{"formula": "Cd2SeS", "sg": "Pna21", "xc": "r2SCAN+rVV10", "bulk modulus B_0 [GPa]": 58}
{"formula": "tetragonal ordered Hf0.75Zr0.25O2", "sg": "I-42m", "xc": "r2SCAN", "density [g/cm^3]": 9.37, "ΔE vs. competing phases [meV/atom]": 43, "cohesive energy per atom [eV atom⁻¹]": 7.70}
{"formula": "PtSnO4", "sg": "P-421m", "xc": "HSE06", "computed bandgap [eV]": 2.42}
{"formula": "triclinic Li2Cd3SiTe6", "sg": "P1", "xc": "r2SCAN", "net magnetic moment μ [μB/atom]": 0.00}
{"formula": "orthorhombic Ti3Be4Si4", "sg": "Immm", "xc": "r2SCAN", "remark": "the magnetic order is undecided", "net magnetic moment μ [μB/atom]": 0.08}
{"formula": "PdCu3Al8", "sg": "Pm-3m", "xc": "r2SCAN", "density [g/cm^3]": 4.42, "ΔE vs. competing phases [meV/atom]": 3, "cohesive energy per atom [eV atom⁻¹]": 4.03, "density of states at the Fermi energy [per eV per atom]": 0.29}
{"formula": "orthorhombic PbCdSiSe4", "sg": "Fdd2", "case": "temperature: 300", "xc": "Boltzmann equation in r2SCAN+rVV10", "r2SCAN BTE lattice thermal conductivity at 300 K, averaged over x, y and z [W/(m K)]": 0.44, "lowest principal lattice thermal conductivity at 300 K from the phonon Boltzmann equation with r2SCAN force constants [W/(m K)]": 0.40, "ratio of κ_L in the most conductive direction to that in the least conductive at 300 K (Boltzmann transport, r²SCAN)": 1.30, "average frequency-normalised phonon broadening at 300 K from r2SCAN including dispersion interactions [%]": 4.9, "relative coherence contribution to the lattice thermal conductivity at 300 K (dispersion-corrected r2SCAN) [%]": 38}
{"formula": "monoclinic ordered Mg0.5Cd0.5Se2", "sg": "P2_1/c", "xc": "HSE06", "computed minimum direct band gap [eV]": 2.07}
{"formula": "CuFeSeS", "sg": "Pmm2", "case": "temperature: 300", "xc": "Boltzmann equation in r2SCAN", "remark": "without scattering by spins", "r2SCAN BTE lattice thermal conductivity at 300 K, averaged over x, y and z [W/(m K)]": 8.91, "lowest principal lattice thermal conductivity at 300 K from the phonon Boltzmann equation with r2SCAN force constants [W/(m K)]": 7.37, "ratio of κ_L in the most conductive direction to that in the least conductive at 300 K (Boltzmann transport, r²SCAN)": 1.35}
{"formula": "tetragonal Ca8FeGe", "sg": "P4/nmm", "xc": "r2SCAN", "computed bandgap [eV]": 0.00}
{"formula": "monoclinic HfTa5N3", "sg": "Cm", "xc": "r2SCAN", "density [g/cm^3]": 15.33, "ΔE vs. competing phases [meV/atom]": 10, "cohesive energy per atom [eV atom⁻¹]": 7.83, "density of states at the Fermi energy [per eV per atom]": 0.29}
{"formula": "orthorhombic As2Se2O7", "sg": "Imm2", "xc": "HSE06+D3", "E_form [eV atom⁻¹]": -0.87}
{"formula": "CuNbMo2Se6", "sg": "Cmc21", "case": "gap: HSE06, wavelength: 248, thickness: 500", "xc": "r2SCAN with independent particles and HSE06's gap, at long wavelengths", "static refractive index in the independent-particle approximation": 3.61, "long-wavelength birefringence in the independent-particle approximation": 0.631}
{"formula": "CaIn5Pb2", "sg": "P4/mmm", "case": "(112) surface", "xc": "r2SCAN", "work function Φ [eV]": 3.76}
{"formula": "orthorhombic HgV2O6", "sg": "Cmce", "xc": "r2SCAN+D4", "density [g/cm^3]": 5.17, "ΔE vs. competing phases [meV/atom]": 28}
{"formula": "triclinic BaAl2O4", "sg": "P1", "xc": "r2SCAN", "computed minimum direct band gap [eV]": 4.82, "expt.": "BaAl2O4 (P63): optical gap = 6.5 eV (roughly, at 10 K, by ultraviolet excitation spectroscopy, on a powder)"}
{"formula": "cubic CsPb2F6", "sg": "Fm-3m", "xc": "r2SCAN+rVV10", "shear modulus of elasticity [GPa]": 22, "elastic modulus (E) [GPa]": 57}
{"formula": "monoclinic ordered KMg2BiTe0.5Se0.5", "sg": "P2_1", "xc": "HSE06", "computed bandgap [eV]": 1.77}
{"formula": "tetragonal LiSH", "sg": "P4/nmm", "xc": "HSE06 with spin-orbit coupling where it matters, at 300 K", "m*_DOS,h (HSE06) [m₀]": 1.74}
{"formula": "monoclinic Sc4N3", "sg": "C2/m", "xc": "PBEsol", "resistivity of a square wire of width 8 nm at 300 K [micro-ohm cm]": 28.0}
{"formula": "tetragonal YCo2Si2", "sg": "P4/nmm", "xc": "r2SCAN", "bulk modulus B_0 [GPa]": 161}
{"formula": "TlSn2Br5", "sg": "Pna21", "case": "(012) surface", "xc": "r2SCAN+rVV10", "surface formation energy [J/m2]": 0.25}
{"formula": "Zn2SnSeSCl4", "sg": "Pcca", "xc": "r2SCAN+rVV10 with independent particles and HSE06's gap, where absorption reaches 1 per μm", "remark": "by direct transitions alone, 0.30 eV above the indirect gap", "E(α = 1 μm⁻¹) [eV]": 2.61}
{"formula": "orthorhombic Ba3CdCo2O6", "sg": "Pnma", "xc": "r2SCAN+U", "net magnetic moment μ [μB/atom]": 0.00}
{"formula": "CuAuO2", "sg": "P21/c", "case": "temperature: 300", "xc": "Boltzmann equation in PET-MAD, on a structure that the potential relaxed and DFT didn't", "mean phonon thermal conductivity κ_ph at 300 K from the Peierls-Boltzmann equation with a learned interatomic potential [W/(m K)]": 9.78, "highest principal lattice thermal conductivity at 300 K from the Peierls–Boltzmann equation with a machine-learned force field [W/(m K)]": 12.51, "lattice thermal conductivity along the least conductive direction at 300 K (BTE, machine-learned potential) [W/(m K)]": 8.15, "κ_L anisotropy (max/min) at 300 K from the phonon BTE with an ML potential": 1.53, "direction-averaged LTC in the isotopically pure limit at 300 K (MLP-based phonon BTE) [W/(m K)]": 9.91, "phonon ⟨Γ/ω⟩ at 300 K (MLIP, BTE) [%]": 1.30}
{"formula": "orthorhombic WP", "xc": "r2SCAN with the coupling to phonons", "electronic specific heat coefficient γ calculated with r2SCAN [mJ/(mol K²)]": 2.72}
{"formula": "monoclinic Sc5HfTi2N8", "sg": "C2/m", "case": "double counting: following, kelvin: 600, wavelength: 555", "xc": "r2SCAN+DMFT at 600 K with no U on the anions", "energy gap of the paramagnetic phase in the DMFT optical-response calculation [eV]": 0.0, "reflectance at a wavelength of 555 nm from dynamical mean-field theory [%]": 10, "DMFT absorption coefficient at 555 nm [per μm]": 12.3, "DMFT optical spectral weight below 0.5 eV relative to band theory [%]": 100, "DMFT-calculated solar-weighted absorptance of the optically smooth metal [%]": 48, "visible light transmittance of a 10 nm metal film (DMFT) [%]": 80}
{"formula": "OsSb3", "sg": "Im-3", "xc": "isotropic Eliashberg theory in PBEsol, with spin-orbit coupling", "isotropic Migdal–Eliashberg critical temperature including the spin-orbit interaction [K]": 7.4}
{"formula": "orthorhombic SnSb2", "sg": "Cmmm", "xc": "r2SCAN+rVV10", "density [g/cm^3]": 7.00, "ΔE vs. competing phases [meV/atom]": 54, "cohesive energy per atom [eV atom⁻¹]": 2.97, "density of states at the Fermi energy [per eV per atom]": 0.52}
{"formula": "orthorhombic Ba4AlNbO8", "sg": "Cmmm", "xc": "r2SCAN", "lattice thermal conductivity along the a axis at 300 K from the Boltzmann transport equation with r2SCAN [W/(m K)]": 5.91, "lattice contribution to the thermal conductivity along b at 300 K (Boltzmann transport, r2SCAN meta-GGA) [W/(m K)]": 4.00, "κ_ph ∥ c (300 K, BTE, r2SCAN) [W/(m K)]": 5.86, "phonon mean free path at 50% cumulative lattice thermal conductivity at 300 K (BTE, r2SCAN) [nm]": 44.8, "isotope-pure κ_ph at T = 300 K, averaged over directions (BTE, r2SCAN) [W/(m K)]": 5.27, "τ_4ph⁻¹/τ_tot⁻¹ for heat-carrying modes (r2SCAN-BTE, T = 300 K) [%]": 5.5}
{"formula": "orthorhombic HfZrAl5Si", "sg": "Imm2", "xc": "the Boltzmann equation for a metal (on r2SCAN's electron-phonon coupling, with PBEsol's spin-orbit correction)", "r2SCAN electron mean free path at 300 K, including any spin-orbit correction [nm]": 13.7, "phonon-limited electrical resistivity at 300 K [micro-ohm cm]": 13.77, "ρ(300 K) for 8 nm × 8 nm wire (r2SCAN, SOC-corrected where applicable) [micro-ohm cm]": 28.9, "electron Drude lifetime τ_D at T = 300 K from r2SCAN, with spin–orbit correction if any [fs]": 16.7, "resistivity anisotropy ρ_max/ρ_min (r2SCAN, with any spin-orbit correction)": 1.88, "electrical resistivity due to phonon scattering at 300 K in the direction of highest conductivity (r²SCAN plus any spin-orbit coupling correction) [micro-ohm cm]": 11.41}
{"formula": "tetragonal Gd2Mo2O7", "sg": "I4_1/a", "xc": "r2SCAN+U", "computed minimum direct band gap [eV]": 1.21}